formula	symmetry	case	measured	theory	remark	result
CdHgZn$_4$S$_6$	P3m1, no. 156	-	-	HSE	-	average volume per atom 21.8 Å³/atom
PbSTe	P6$_3$mc, no. 186	-	-	DFT-LDA	-	heat of formation -0.08 eV atom⁻¹
La$_3$O$_4$Br	P4/mmm, no. 123	-	-	PET-MAD-S 1.6 (machine-learned potential)	-	elastic constant C$_{44}$ 6.28 GPa; isotropic Poisson ratio (VRH) 0.343
Al$_3$GaS$_4$Se$_2$	Cm, no. 8	in the Al$_3$InS$_4$Se$_2$ lattice	-	GGA-PBEsol	-	calculated VBM–CBM gap 2.15 eV
YAgIn$_5$	P4/mmm, no. 123	-	-	GGA-PBEsol	-	bulk elastic modulus 62 GPa
HfTi$_2$N$_2$	Immm, no. 71	-	-	GGA-PBEsol	-	average volume per atom 12.1 Å³/atom
Rh6Cu3SnSi2	Immm	-	-	GGA-PBEsol	-	bulk elastic modulus 233 GPa
Ba3S2Te	P-3m1	-	-	GGA-PBEsol	-	direction-averaged hole mass m$_h$ (harmonic mean) 0.566 m0; Voigt–Reuss–Hill shear modulus 22.84 GPa; modulus of elasticity (Hill average) 57.76 GPa; elastic constant C$_{11}$ 69.12 GPa; elastic constant C$_{12}$ 23.04 GPa
Ca$_2$WO$_5$	C2, no. 5	-	-	PET-OMAD-S (machine-learned potential)	-	Voigt–Reuss–Hill shear modulus 29.94 GPa; modulus of elasticity (Hill average) 80.58 GPa; isotropic Poisson ratio (VRH) 0.346; v$_L$ (polycrystal) 5.133 km s⁻¹; v$_t$ (polycrystal) 2.491 km s⁻¹; Debye characteristic temperature from elastic data 339.4 K
Co$_3$CdN	Pm-3m, no. 221	-	-	DFT-LDA	-	magnetization M 0.60 μB per atom
HgAs$_2$	P-3m1, no. 164	-	-	GGA-PBEsol	-	unit cell dimension a 3.704 Å; unit-cell parameter c 5.634 Å; mass density 8.692 g/cc; average distance from each atom to its closest neighbor 2.703 Å
MgHg$_3$Se$_3$Te	P3m1, no. 156	-	-	DFT-LDA	-	calculated VBM–CBM gap 0.00 eV
Ti$_4$TaCu$_3$	P4/mmm, no. 123	-	-	HSE	doubtful: it relaxed to a cell whose proportions differ from the given one's by over 8%	heat of formation 0.03 eV atom⁻¹
Sc3S4	I4/mmm	-	-	GGA-PBEsol	-	lowest optical phonon frequency at Γ (imaginary shown as negative) 142.6 1/cm; ab-plane electron-phonon resistivity at 300 K 21.34 μΩ·cm; c-axis ρ$_e$-ph at 300 K 25.54 μΩ·cm; electron-phonon mass enhancement parameter λ 0.249; electronic mean free path at T = 300 K 10.08 nm
GaGeSb	P-3m1	-	-	GGA-PBEsol	-	average DOS within approximately ±0.2 eV of the Fermi level 0.074 states/eV per atom; Voigt–Reuss–Hill shear modulus 30.87 GPa; modulus of elasticity (Hill average) 77.85 GPa; elastic constant C$_{11}$ 96.41 GPa; elastic constant C$_{12}$ 32.13 GPa; elastic constant C$_{13}$ 30.99 GPa
RbMg$_4$SbBi$_2$	P4/mmm, no. 123	-	-	r2SCAN+D3(BJ)-ATM	-	heat of formation -0.52 eV atom⁻¹
CdO (cadmium(II) oxide)	Fm-3m, no. 225	uniaxial [001] strain of -0.8%	unstrained CdO (rocksalt, Fm-3m): highest zone-centre phonon 262 cm⁻¹ (infrared measurements)	DFT-LDA	without LO-TO splitting	maximum zone-center phonon frequency (no LO-TO splitting) 312 1/cm
Mg$_2$CdHgSe$_4$	Pm, no. 6	+1.5% (100) biaxial strain	-	GGA-PBEsol	-	average volume per atom 28.6 Å³/atom
InGaTe$_2$	P3m1, no. 156	-1.2% (0001) biaxial strain	-	rVV10	-	average volume per atom 33.8 Å³/atom
VAu	P4/nmm, no. 129	-	-	GGA-PBEsol	-	mass density 13.69 g/cc; average distance from each atom to its closest neighbor 2.641 Å; unit cell dimension a 3.175 Å; unit-cell parameter c 5.968 Å; ⟨d$_{NN}$⟩ (V site, 14-fold coordination) 2.842 Å
In$_3$BiTe$_4$	I4/mmm, no. 139	-	-	r2SCAN+SOC	-	heat of formation -0.31 eV atom⁻¹
BaS$_3$ (barium trisulfide)	P-42$_1$m, no. 113	+1.5% (001) biaxial strain	BaS3 (P-421m): optical gap 2.6 eV (give or take 0.1, at room temperature, from a Tauc plot of transmittance, on a polycrystalline film)	TPSS	-	calculated lowest direct bandgap 1.630 eV
InAlMo$_2$O$_8$	P-3m1, no. 164	-	-	vdW-DF2	-	Voigt–Reuss–Hill shear modulus 18.49 GPa; modulus of elasticity (Hill average) 49.03 GPa; elastic constant C$_{11}$ 104.2 GPa; elastic constant C$_{12}$ 78.39 GPa; elastic constant C$_{13}$ 24.88 GPa
NbVMoO$_8$	Cm, no. 8	-	-	r²SCAN	doubtful: two programs disagree under PBEsol	unit-cell parameter c 4.041 Å
LiNbO3-type zinc metastannate	-	-	-	TM	-	heat of formation -1.69 eV atom⁻¹
Hg2SSe	P-4m2	on the lattice of Cd2SSe	-	r²SCAN	-	calculated VBM–CBM gap 0.00 eV
Sr$_2$ZrTiO$_6$	C2/m, no. 12	-0.8% (001) biaxial strain	-	r²SCAN	-	static relative permittivity 64.1
ZnGe$_4$O$_9$	C2, no. 5	-	-	HSE	-	CBM effective mass 0.31 m0
Y2Sc2InN5	R3m	-	-	PET-OMat-S (machine-learned potential)	-	Voigt–Reuss–Hill shear modulus 105.7 GPa; modulus of elasticity (Hill average) 261.7 GPa; elastic constant C$_{11}$ 325.4 GPa; elastic constant C$_{12}$ 97.65 GPa; elastic constant C$_{13}$ 80.82 GPa; elastic constant C$_{33}$ 330.3 GPa
Hf$_2$Si (dihafnium silicide)	I4/mcm, no. 140	-	formation enthalpy -190 kJ/mol, or -0.65 eV/atom (298 K)	r²SCAN	-	heat of formation -0.79 eV atom⁻¹
TiCu$_2$Si	P4/mmm, no. 123	-	-	r2SCAN+rVV10	-	average DOS within approximately ±0.2 eV of the Fermi level 0.570 states/eV per atom; mean magnitude of the group velocity on the Fermi surface 3.831 10⁵ m/s
HfAuZn$_4$	P6/mmm, no. 191	-	-	SevenNet-0 (machine-learned potential)	without LO-TO splitting	maximum zone-center phonon frequency (no LO-TO splitting) 209 1/cm